Simulation summary

At the r²SCAN level, Ni2HfTiO6 in R3 (-0.8% biaxial strain in the (0001) plane) shows a magnetization M of 0.40 Bohr magnetons per atom.

According to GGA-PBE, Ni2In-type Mn2Sn (+0.5% uniaxial strain along [1-100]) has a magnetization M of 2.00 Bohr magnetons per atom. In the lab, unstrained Mn2Sn (P63/mmc) shows a saturation moment per atom of 0.9 μB.

At the LAK level, hexagonal Ba1 Pb1 Se6 V2 in #187 (at 6 GPa) shows a magnetization M of 0.20 Bohr magnetons per atom.

According to PBE+U, cubic Ba4 Na1 O12 V3 in #229 has a magnetization M of 0.00 Bohr magnetons per atom.

According to BLYP, orthorhombic Ni1 O1 S1 Sr1 in #47 (remark: doubtful) has a magnetization M of 0.15 Bohr magnetons per atom.

According to GGA-PBE, KCrO2 in C2/m (+2% biaxial strain in the (100) plane) has a magnetization M of 0.00 Bohr magnetons per atom.

According to r²SCAN, L12 PtNi3 (on the lattice of PtCu3) has a magnetization M of 0.72 Bohr magnetons per atom. Experimentally, unstrained PtNi3 (Cu3Au type, Pm-3m) has a saturation moment per atom of 0.415 μB (0 K, ordered state).

At the r²SCAN level, monoclinic Al4 Mn1 O7 in #15 shows a magnetization M of 0.00 Bohr magnetons per atom.

According to GGA-PBE, orthorhombic Ca3 Fe1 Ge6 Mn2 in #71 has a magnetization M of 0.34 Bohr magnetons per atom.

At the GGA-PBEsol level, cubic cerium(III) vanadium(III) oxide in #221 (remark: doubtful) shows a magnetization M of 0.32 Bohr magnetons per atom.

According to GGA-PBEsol, cubic gadolinium nickelate in #221 (at 3 GPa) has a magnetization M of 1.40 Bohr magnetons per atom. When GdNiO3 (Pnma) at ambient pressure is measured, the saturation moment per atom is 1.5 μB (powder, in a saturating field, 2 K, magnetization to 14 T).

At the GGA-PBEsol level, CaCu5-type lanthanum pentanickel (-1% biaxial strain in the (0001) plane) shows a magnetization M of 0.21 Bohr magnetons per atom.

According to GGA-PBE, rhombohedral Mn1 Ni1 O6 Ti2 in #146 (+2.25% shear strain between [11-20] and [0001]) has a magnetization M of 0.30 Bohr magnetons per atom.

At the GGA-PBEsol level, orthorhombic Co3 Mn2 Pt1 in #65 (remark: doubtful) shows a magnetization M of 1.69 Bohr magnetons per atom.

According to r²SCAN, triclinic Co2 O8 Sn2 Sr1 in #1 has a magnetization M of 0.61 Bohr magnetons per atom.

At the DFT-LDA level, RhFeCoSi in F-43m shows a magnetization M of 1.04 Bohr magnetons per atom.

At the GGA-PBEsol level, A-type gadolinium sesquioxide shows a magnetization M of 2.80 Bohr magnetons per atom.

At the DFT-LDA level, tetragonal Au1 La2 Mn3 Si4 in #115 (remark: doubtful) shows a magnetization M of 0.54 Bohr magnetons per atom.

At the GGA-PBE level, B2 CoFe in Pm-3m (at 4.5 GPa) shows a magnetization M of 2.28 Bohr magnetons per atom. As measured, CoFe (Pm-3m) at ambient pressure has a saturation moment per atom of 2.4 μB (nearly complete atomic order).

At the PBE+U level, Gd3Ni7P4 in C2/m shows a magnetization M of 1.51 Bohr magnetons per atom.

At the r²SCAN level, Mg2VGaO5 in Cc shows a magnetization M of 0.22 Bohr magnetons per atom.

According to HSE06@PBE, cubic Br6 K3 Mo1 in #225 (on the lattice of K3MoCl6) has a magnetization M of 0.30 Bohr magnetons per atom.

According to rev-vdW-DF2, tetragonal Co1 O6 Ru1 Sb2 in #99 has a magnetization M of 0.33 Bohr magnetons per atom.

At the GGA-PBEsol level, triclinic Co1 Fe1 La2 O6 in #2 (+4.5% uniaxial strain along [100]) shows a magnetization M of 0.50 Bohr magnetons per atom.

At the r²SCAN level, orthorhombic Fe1 Ru1 in #65 (at 16 GPa) shows a magnetization M of 1.90 Bohr magnetons per atom.

According to HSE03, a sheet of Cl1 Mn1 P1 Zn1 (remark: not the ground state) has a magnetization M of 1.25 Bohr magnetons per atom.

According to vdW-DF-cx, Ru3Co2Ni in P-3m1 has a magnetization M of 0.50 Bohr magnetons per atom.

At the r2SCAN+rVV10 level, hexagonal Re1 Te4 W1 in #187 (at 0.5 GPa) shows a magnetization M of 0.16 Bohr magnetons per atom.

At the GGA-PBEsol level, rhombohedral Mn1 W1 in #166 (remark: not the ground state) shows a magnetization M of 0.73 Bohr magnetons per atom.

According to PW91, rhombohedral Co1 O3 Zn1 in #148 (-0.5% uniaxial strain along [0001]) has a magnetization M of 0.20 Bohr magnetons per atom.

At the GGA-PBEsol level, trigonal Ce2 O6 Sc1 Y1 in #156 (+4.5% shear strain between [0001] and [1-100]) shows a magnetization M of 0.20 Bohr magnetons per atom.

According to LDA+U, T-phase bismuth iron oxide (+3% biaxial strain in the (001) plane) has a magnetization M of 0.00 Bohr magnetons per atom. Experiment gives BiFeO3 (perovskite) a saturation moment per atom of 0.01 μB (in a saturating field, 5 K, weak ferromagnetism of canted antiferromagnet, epitaxial film, SQUID magnetometry).